Q: What does HSE06+D3(BJ) give for Mo2SSe7W2 (Cm, No. 8) (-1.5% strain along [001], no Poisson relaxation)?
A: The theoretical energy band gap is 1.38 eV.

Q: What does r2SCAN give for AsGaInN (Pmn2_1, No. 31)?
A: The crystal density is 6.058 g/cm³, the avg. NN distance r_NN is 2.121 Å, the a-axis lattice constant is 3.778 Å, the lattice parameter b is 7.472 Å, the unit-cell edge length c is 5.310 Å and the mean nearest-neighbour (NN) distance of indium for a coordination number of 3 is 2.220 Å.

Task: estimate the r2SCAN result for Ba2InO8Rh3 (R3m, No. 160).
Answer: volume per atom 15.2 Å³/atom

Q: What does MACE-MPA-0 (machine-learned potential) give for Ag2Br2Cl2Hg (C2, No. 5) (applied [001]–[010] shear of +1.12%)?
A: The strain energy is 0.076 meV per atom and the shear stress is 0.065 GPa.

Task: estimate the r2SCAN+rVV10 result for PbGeSi3 (R3m) (on the lattice of SnGeSi3).
Answer: density of states within about 0.2 eV of the Fermi energy 0.108 states/eV per atom

Q: What does PBEsol give for HfO4Sn (I-4m2, No. 119)?
A: The formation energy per atom is -2.59 eV per atom.

Task: estimate the LDA result for N3NbTa2 (P-62c, No. 190).
Answer: density of states within about 0.4 eV of the Fermi energy 0.124 states/eV per atom

Q: What does HSE06 give for CSi (Amm2, No. 38)?
A: The volume per atom is 10.9 Å³/atom.
Experiment gives CSi (R3m) a volume of 10.33 Å³/atom (diffraction).